Calculated properties

With r2SCAN+rVV10 shifted to the HSE06 gap, we obtain for monoclinic BaAsS₂ (P2₁/c, monoclinic) a long-wavelength refractive index of 2.50, an electronic contribution to the dielectric constant of 6.25, a RI at 589 nm of 2.90, a zero-frequency electronic birefringence Δn(0) of 0.155, an optical anisotropy Δn (589 nm) of 0.186 and a direct-transition absorption onset at α = 1 × 10⁴ cm⁻¹ of 2.09 eV.
With r2SCAN+U shifted to the HSE06 gap, we obtain for Na3TiF6 (P21/c) a long-wavelength refractive index of 1.41, an electronic contribution to the dielectric constant of 2.00, a RI at 589 nm of 1.42, a zero-frequency electronic birefringence Δn(0) of 0.010, an optical anisotropy Δn (589 nm) of 0.011 and a ν_d of 75. Experimentally, it has a refractive index of 1.382 (powder, at 589 nm, least principal value, optical microscopy).